Calculated properties

- HfTi3O8 (Cmmm), neutral Ti vacancy (site 2 of 2), 24-atom cell: DFT-PBEsol (remark: doubtful: the moment doesn't fit the electron count, so bands are partly filled on this k-mesh) total magnetic moment per cell 3.657 Bohr magnetons, largest local spin magnetic moment μ_spin 0.343 Bohr magnetons
- Ag₃Ti (Pm3̄m), (111) slab, 4.7 Å thick layer: DFT-PBEsol vacuum work function 4.40 eV
- ζ′-SnAu₅, neutral missing gold atom (next to 9 Au and 3 Sn), 24-atom host supercell: DFT-PBE average outward movement of the atoms coordinating the defect site -0.060 Å, largest displacement of a host atom 0.105 Å
- α-SnO (P4/nmm), nanosheet, N = 3 layers: PBE+D3 calculated band gap 0.47 eV; vs measured: SnO (P4/nmm): optical gap = 4.2 eV (nanostructure, 1 layer, electron energy-loss onset)
- NbTi₂Hf₂N₅ (R3m): DFT (r2SCAN) unit cell dimension a 3.114 Å, c 37.96 Å
- AlGaMn₂ (Pmmm), (110) slab, 6.5 Å thick layer: PW91 vacuum work function 4.42 eV
- monoclinic NbTe2 (C2/m): MACE-MPA-0 (machine-learned potential) volume 27.6 Å³ per atom; vs measured: volume = 26.20 Å³/atom (diffraction)
- Pd₄S (P4̄2₁c), (100) slab, 10.1 Å thick layer: DFT (LDA) density of electronic states g(E) within roughly 0.2 eV on either side of the Fermi level 0.851 states/eV per atom
- ZrSnS4 (P3m1), Ga substituting for Sn, 1 in 4: r2SCAN+D3(BJ) unit cell dimension a 3.646 Å, c 11.59 Å, mean distance between the dopant and its 6 nearest neighbours 2.494 Å, relative change in volume per atom -3.160 %
- MoWC (Pna2₁), (010) slab, 6.1 Å thick layer: optB88-vdW calculated band gap 0.00 eV
- ZrO₂, (001) thin film, roughly 14 Å in thickness, outermost O sites occupied by Se: HSE06@PBE electron affinity 3.77 eV
- Sn₂PbSSe₂ (P3m1), substitutional bismuth impurity at the tin site (next to 3 S and 3 Se), 25% Bi doping: HSE03 (remark: doubtful) total magnetic moment per cell 0.481 Bohr magnetons, largest local spin magnetic moment μ_spin 0.075 Bohr magnetons
- MgYAg (P31m), Au substituting for Ag (9-fold site), 1 in 9: DFT (r2SCAN) density of electronic states g(E) within roughly 0.4 eV on either side of the Fermi level 0.784 states/eV per atom
- Ga₂PSb (R3m): DFT (r2SCAN) unit cell dimension a 4.097 Å, c 20.15 Å
- MoW₄ (C2/m), (100) slab, 6.4 Å thick layer: DFT-PBEsol surface energy 3.94 J/m2
- GaAlIn₂Te₄ (P3m1): rev-vdW-DF2 directional harmonic mean hole mass ⟨1/mh*⟩⁻¹ 0.160 m₀, VRH shear modulus G 13.64 GPa, E_VRH 34.11 GPa, ω_max(Γ) of the simulation cell 365.0 1/cm, energy of mixing ΔE_mix (reference states: InGaTe₂ and InAlTe₂, both in space group P6̄m2) -3.598 meV atom⁻¹, ν (Hill average) 0.251
- AlSc₃, (111) thin film, roughly 10 Å in thickness, outermost Sc sites occupied by Ni: DFT-PBEsol vacuum work function 4.33 eV
- MgLaGa (P31m), Li substituting for Mg, 1 in 9: DFT (r2SCAN) substitution energy 0.17 eV
- triclinic Al₁₁Mn₄: DFT-PBE unit cell dimension a 5.024 Å, b-axis lattice constant 5.046 Å, c 8.770 Å; vs measured: a = 5.088, b = 8.844, c = 5.056 Å (single crystal, 295 K, single-crystal XRD, on the paper's own axes)
- MoSi2-type ZnTi₂: MACE-MPA-0 (machine-learned potential) (remark: doubtful: it relaxed to a cell whose proportions differ from the given one's by over 8%) volume 16.2 Å³ per atom
- PbSn₃Cs₄Br₁₂ (Im3̄m): PET-OMat-S+D3(BJ) (machine-learned potential) (remark: doubtful: the cell and its end members may not have kept one structure) energy of mixing ΔE_mix (reference states: CsPbBr₃ and CsSnBr₃, both in space group Pm3̄m) 0.916 meV atom⁻¹
- Mo₄SSe₇ (P3m1): HSE06@PBE calculated widest gap in the density of states around EF 1.137 eV, calculated electronic gap between occupied and empty levels 1.137 eV
- C54 TiSi₂: DFT-PBE density of electronic states g(E) within roughly 0.2 eV on either side of the Fermi level 0.373 states/eV per atom
- L12 MnNi₃, (111) slab, 6.1 Å thick layer: DFT-PBEsol surface energy 2.42 J/m2